{"formula": "hcp rhenium", "sg": "No. 194", "case": "+1.2% (0001) biaxial strain", "xc": "PBE", "remark": "without LO-TO splitting", "maximum zone-center phonon frequency (no LO-TO splitting) [cm-1]": 102}
{"formula": "calcite-type magnesium carbonate", "xc": "PBEsol", "remark": "without LO-TO splitting", "maximum zone-center phonon frequency (no LO-TO splitting) [cm-1]": 1449, "lab value": "highest zone-centre phonon 1446 cm⁻¹ (single crystal, Raman)"}
{"formula": "2H-LiNbS2", "xc": "PBEsol", "remark": "without LO-TO splitting", "maximum zone-center phonon frequency (no LO-TO splitting) [cm-1]": 463}
{"formula": "CoAl3", "sg": "P4/mmm", "xc": "PBEsol", "remark": "without LO-TO splitting", "maximum zone-center phonon frequency (no LO-TO splitting) [cm-1]": 318}
{"formula": "zinc-blende beryllium sulfide", "xc": "PBEsol", "remark": "without LO-TO splitting", "maximum zone-center phonon frequency (no LO-TO splitting) [cm-1]": 576}
{"formula": "HfZr2NbN4", "sg": "No. 187", "xc": "r2SCAN", "remark": "without LO-TO splitting", "maximum zone-center phonon frequency (no LO-TO splitting) [cm-1]": 652}
{"formula": "rock-salt YSe", "sg": "Fm-3m", "xc": "r2SCAN", "remark": "without LO-TO splitting", "maximum zone-center phonon frequency (no LO-TO splitting) [cm-1]": 207}
{"formula": "fluorite-type nickel disilicide", "case": "6 GPa", "xc": "LDA", "remark": "without LO-TO splitting", "maximum zone-center phonon frequency (no LO-TO splitting) [cm-1]": 356}
{"formula": "SnS", "sg": "P42/mmc", "xc": "PBEsol", "remark": "without LO-TO splitting", "maximum zone-center phonon frequency (no LO-TO splitting) [cm-1]": 169}
{"formula": "α-diplatinum silicide", "case": "(001) biaxial strain, ε_∥ = +3%, ε_⊥ = 0", "xc": "PBEsol", "remark": "without LO-TO splitting", "maximum zone-center phonon frequency (no LO-TO splitting) [cm-1]": 291}
{"formula": "L12 PdCu3", "xc": "MEAM (force field)", "remark": "without LO-TO splitting", "maximum zone-center phonon frequency (no LO-TO splitting) [cm-1]": 212}
{"formula": "rock-salt KBr", "sg": "Fm-3m", "case": "at 3 GPa", "xc": "PET-OMAD-S (machine-learned potential)", "remark": "without LO-TO splitting", "maximum zone-center phonon frequency (no LO-TO splitting) [cm-1]": 150, "lab value": "KBr (Fm-3m): highest zone-centre phonon 115 cm⁻¹ (film, far-infrared transmission)"}
{"formula": "AlB2-type lutetium diboride", "xc": "PBEsol", "remark": "without LO-TO splitting", "maximum zone-center phonon frequency (no LO-TO splitting) [cm-1]": 699}
{"formula": "Al2GaN3", "sg": "No. 139", "xc": "PBEsol", "remark": "without LO-TO splitting", "maximum zone-center phonon frequency (no LO-TO splitting) [cm-1]": 708}
{"formula": "PtGeO2", "sg": "R-3m", "xc": "PET-OMat-S (machine-learned potential)", "remark": "without LO-TO splitting", "maximum zone-center phonon frequency (no LO-TO splitting) [cm-1]": 478}
{"formula": "AlB2-type yttrium diboride", "case": "+2% uniaxial strain parallel to [11-20]", "xc": "LDA", "remark": "without LO-TO splitting", "maximum zone-center phonon frequency (no LO-TO splitting) [cm-1]": 646}
{"formula": "B2AlP2Sb", "sg": "No. 119", "xc": "PET-OMAD-S (machine-learned potential)", "remark": "without LO-TO splitting", "maximum zone-center phonon frequency (no LO-TO splitting) [cm-1]": 643}
{"formula": "CsCl-type LiAg", "case": "+1% (110) biaxial strain", "xc": "PET-OMat-S (machine-learned potential)", "remark": "without LO-TO splitting", "maximum zone-center phonon frequency (no LO-TO splitting) [cm-1]": 310}
{"formula": "MoHfC2", "sg": "No. 164", "xc": "PET-OMAD-S (machine-learned potential)", "remark": "without LO-TO splitting", "maximum zone-center phonon frequency (no LO-TO splitting) [cm-1]": 656}
{"formula": "NaCuO2", "sg": "C2/m", "xc": "PBEsol", "remark": "without LO-TO splitting", "maximum zone-center phonon frequency (no LO-TO splitting) [cm-1]": 663}
{"formula": "L12 Ag3Au", "sg": "No. 221", "xc": "PET-OMAD-S (machine-learned potential)", "remark": "without LO-TO splitting", "maximum zone-center phonon frequency (no LO-TO splitting) [cm-1]": 169}
{"formula": "Co2HfSi2", "sg": "No. 139", "xc": "PET-OMAD-S (machine-learned potential)", "remark": "without LO-TO splitting", "maximum zone-center phonon frequency (no LO-TO splitting) [cm-1]": 528}
{"formula": "rock-salt zirconium nitride", "case": "-2.25% (001) biaxial strain", "xc": "PBEsol", "remark": "without LO-TO splitting", "maximum zone-center phonon frequency (no LO-TO splitting) [cm-1]": 566}
{"formula": "TiTaN", "sg": "No. 156", "xc": "PBEsol", "remark": "without LO-TO splitting", "maximum zone-center phonon frequency (no LO-TO splitting) [cm-1]": 579}